- monoclinic HgP4 (space group P21/c): PET-OMAD-S (machine-learned potential) volume 20.7 Å³/atom
- diamond-cubic Ge (space group Fd-3m): DFT (PBE) volume 24.0 Å³/atom; vs experiment: volume = 22.63 Å³/atom (298 K, diffraction)
- monoclinic Au6Ag (space group C2/m): EAM (force field) bulk modulus 159 GPa
- orthorhombic Ta3N5(001) (space group Cmcm), film 15.5 angstroms in thickness: DFT-LDA electron affinity 4.02 eV
- TaSiC2 (space group R3m), neutral Li interstitial, 28-atom cell, from the pure elements: PET-OMat-S (machine-learned potential) formation energy -0.03 eV
- Ba3BPO3 (space group P63/mmc): r2SCAN meta-GGA computed widest gap near the Fermi level 1.757 eV, computed gap between filled and empty levels 1.757 eV
- MoReS3Se (space group Pm), sheet, 2 layers: DFT-LDA density of states within about 0.2 eV of the Fermi level 0.539 states/eV per atom
- monoclinic SnPbPCl (space group P2/m): DFT (PBE) volume 27.7 Å³/atom
- TaMoS2Se2 (space group P3m1), Cl substituting for S (next to 3 Mo), under -1.5% of biaxial strain in the (0001) plane, 1 in 8: MACE-MPA-0 (machine-learned potential) (remark: doubtful: it includes the strain energy of another functional's geometry) substitution energy 0.76 eV
- GaAl2PSbAs (space group P1): PBEsol+D3 (remark: doubtful) mean electron effective mass 0.35 m_e
- KYS2 (space group R-3m), (11-20) surface, 8.1 Å film: DFT (PBE) surface energy 0.62 J/m2
- monoclinic InGaScAl3N6 (space group Cm): PET-OMat-S (machine-learned potential) shear modulus (Hill average) 81.40 GPa, Young's modulus (Hill average) 209.0 GPa, highest zone-centre vibration of the computed cell 732.9 cm⁻¹, Poisson's ratio (Hill average) 0.284, longitudinal speed of sound in a polycrystal 7.775 km/s, transverse speed of sound in a polycrystal 4.272 km/s
- monoclinic InGa2Al2Sb5 (space group Cm), neutral Sb monovacancy (next to 1 Ga and 3 In), relative to the pure elements, supercell of 30 atoms: DFT (PBEsol) (remark: doubtful) formation energy 1.59 eV
- orthorhombic NaLiC2(100) (space group Imm2), film 8.1 angstroms in thickness: r2SCAN+D3(BJ) electron affinity 0.85 eV
- hexagonal CoZn(10-10) (space group P63/mmc), film 4.5 angstroms in thickness: WC net magnetic moment 0.73 μB/atom
- HfTi3 (space group Imm2), (100) surface, 9.0 Å film: DFT (PBEsol) work function 3.31 eV